Calculations on LiCu3TiS4 [P-43m] (single point on the r2SCAN geometry) with G₀W₀@r2SCAN, plus r2SCAN's shift by spin-orbit coupling yield a theoretical direct gap Eg^dir of 3.06 eV.
Calculations on Ag3SbO4 [P4122] with GW (G₀W₀@HSE06) yield a theoretical direct gap Eg^dir of 2.17 eV, a bandgap calculated with spin–orbit coupling (SOC) of 1.73 eV and a theoretical smallest direct gap including spin–orbit coupling (SOC) of 2.14 eV.
Calculations on Bi2Cu2O2TeS [P4mm] with GW (G₀W₀@HSE06) yield a theoretical direct gap Eg^dir of 1.04 eV, a bandgap calculated with spin–orbit coupling (SOC) of 0.53 eV and a theoretical smallest direct gap including spin–orbit coupling (SOC) of 0.65 eV.
With GW (G₀W₀@HSE06), we obtain for HgCd3O4 [Pmn21] a theoretical direct gap Eg^dir of 1.05 eV.
Calculations on TiFeCoAl [F-43m] with GW (G₀W₀@r2SCAN) yield a theoretical direct gap Eg^dir of 0.40 eV, a quasi-particle pole strength at the valence band top of 0.70 and a Z factor at the conduction band edge of 0.65.
With G₀W₀@r2SCAN, plus r2SCAN's shift by spin-orbit coupling, we obtain for chalcopyrite AgInTe2 (structure relaxed with r2SCAN+rVV10) a theoretical direct gap Eg^dir of 0.93 eV. Experiment gives it a smallest direct gap of 1.12 eV (300 K, absorption).
With GW (G₀W₀@r2SCAN), we obtain for BaAg2SnS4 [I222] a theoretical direct gap Eg^dir of 2.43 eV, a bandgap calculated with spin–orbit coupling (SOC) of 1.73 eV and a theoretical smallest direct gap including spin–orbit coupling (SOC) of 2.43 eV. Experiment gives it a band gap of 1.88 eV (orthorhombic, single crystal).
Calculations on Ag3VO4 [C2/c] (single point on the r2SCAN geometry) with G₀W₀@r2SCAN yield a theoretical direct gap Eg^dir of 2.59 eV.
With DFT (r2SCAN), we obtain for Sr8N4F3 [C2/m] a theoretical direct gap Eg^dir of 0.77 eV.
Calculations on Ta2FePtSn2 [I-42d] with GW (G₀W₀@r2SCAN) yield a theoretical direct gap Eg^dir of 1.17 eV, a bandgap calculated with spin–orbit coupling (SOC) of 0.93 eV and a theoretical smallest direct gap including spin–orbit coupling (SOC) of 1.13 eV.
With GW (G₀W₀@HSE06), we obtain for Cu2CdGeTe3Se [Cm] a theoretical direct gap Eg^dir of 0.92 eV.
With hybrid DFT (HSE06), we obtain for SrBiTeO6 [P-31c] a theoretical direct gap Eg^dir of 1.16 eV and a bandgap calculated with spin–orbit coupling (SOC) of 0.97 eV.
With GW (G₀W₀@r2SCAN), we obtain for CuMgVO4 [Cmcm] a theoretical direct gap Eg^dir of 2.52 eV, a quasi-particle pole strength at the valence band top of 0.62, a Z factor at the conduction band edge of 0.67, a bandgap calculated with spin–orbit coupling (SOC) of 2.33 eV and a theoretical smallest direct gap including spin–orbit coupling (SOC) of 2.50 eV.
With hybrid DFT (HSE06), we obtain for Rb4NpO6 [R-3c] a theoretical direct gap Eg^dir of 1.36 eV.
With G₀W₀@r2SCAN, we obtain for RbCuZrSe3 [Cmcm] (structure relaxed with r2SCAN+rVV10) a theoretical direct gap Eg^dir of 1.16 eV. In experiments on it, the band gap is 0.95 eV (diffuse reflectance).
With GW (G₀W₀@r2SCAN), we obtain for BaAu2S2 [I41/amd] a theoretical direct gap Eg^dir of 2.98 eV. Experimentally, BaAu2S2 (I41/amd) has an optical gap of 2.49 eV (at an unstated temperature).
With GW (G₀W₀@r2SCAN), we obtain for AgCuIn2Te4 [I-4] a theoretical direct gap Eg^dir of 0.96 eV, a bandgap calculated with spin–orbit coupling (SOC) of 0.77 eV and a theoretical smallest direct gap including spin–orbit coupling (SOC) of 0.77 eV.
With GW (G₀W₀@r2SCAN), we obtain for YCuW2O8 [P-1] a theoretical direct gap Eg^dir of 2.65 eV, a bandgap calculated with spin–orbit coupling (SOC) of 2.49 eV and a theoretical smallest direct gap including spin–orbit coupling (SOC) of 2.62 eV.
Calculations on Cu2GaBS4 [I-4] with GW (G₀W₀@r2SCAN) yield a theoretical direct gap Eg^dir of 3.14 eV, a bandgap calculated with spin–orbit coupling (SOC) of 3.13 eV and a theoretical smallest direct gap including spin–orbit coupling (SOC) of 3.13 eV.
With GW (G₀W₀@r2SCAN), we obtain for Sr2Cu2HfS5 [C2/m] a theoretical direct gap Eg^dir of 1.56 eV, a bandgap calculated with spin–orbit coupling (SOC) of 1.32 eV and a theoretical smallest direct gap including spin–orbit coupling (SOC) of 1.54 eV.
With G₀W₀@HSE06, we obtain for Na2Ti6O13 [C2/m] (single point on the r2SCAN geometry) a theoretical direct gap Eg^dir of 5.18 eV. Measurements on it find a band gap of 3.5 eV (powder).
Calculations on skutterudite IrSb3 (single point on the r2SCAN geometry) with G₀W₀@r2SCAN, plus r2SCAN's shift by spin-orbit coupling yield a theoretical direct gap Eg^dir of 0.52 eV.
Calculations on PaOBr [P2/m] with hybrid DFT (HSE06) yield a theoretical direct gap Eg^dir of 1.06 eV.
With G₀W₀@HSE06, we obtain for half-Heusler YNiSb (single point on the r2SCAN geometry) a theoretical direct gap Eg^dir of 1.54 eV.
With MS2, we obtain for Ba2InSbSe5 [Cmc21] a theoretical direct gap Eg^dir of 1.56 eV.
With GW (G₀W₀@r2SCAN), we obtain for Bi3CuO6 [P2/m] a theoretical direct gap Eg^dir of 1.48 eV, a quasi-particle pole strength at the valence band top of 0.72, a Z factor at the conduction band edge of 0.69, a bandgap calculated with spin–orbit coupling (SOC) of 1.33 eV and a theoretical smallest direct gap including spin–orbit coupling (SOC) of 1.46 eV.
With G₀W₀@r2SCAN, plus r2SCAN's shift by spin-orbit coupling, we obtain for Ag2GeS3 [Cmc21] (single point on the r2SCAN geometry) a theoretical direct gap Eg^dir of 1.95 eV. Experiment gives Ag2GeS3 (Cmc21) a smallest direct gap of 2.13 eV (powder, UV-vis diffuse reflectance).
Calculations on C16H20Fe4MoN4O20 [I-42m] with hybrid DFT (HSE06) yield a theoretical direct gap Eg^dir of 0.44 eV.
With GW (G₀W₀@HSE06), we obtain for Ag2CdSnSe3S [Cm] a theoretical direct gap Eg^dir of 1.26 eV, a bandgap calculated with spin–orbit coupling (SOC) of 1.23 eV and a theoretical smallest direct gap including spin–orbit coupling (SOC) of 1.23 eV.
Calculations on CuCr3O8 [C2/m] with hybrid DFT (HSE06) yield a theoretical direct gap Eg^dir of 0.96 eV.
Calculations on gamma-CuBr [F-43m] (single point on the r2SCAN geometry) with G₀W₀@HSE06 yield a theoretical direct gap Eg^dir of 3.11 eV. Experiment gives it a band gap of 3.08 eV.
Calculations on ThNI [P4/nmm] with GW (G₀W₀@r2SCAN) yield a theoretical direct gap Eg^dir of 4.14 eV, a bandgap calculated with spin–orbit coupling (SOC) of 3.76 eV and a theoretical smallest direct gap including spin–orbit coupling (SOC) of 3.91 eV.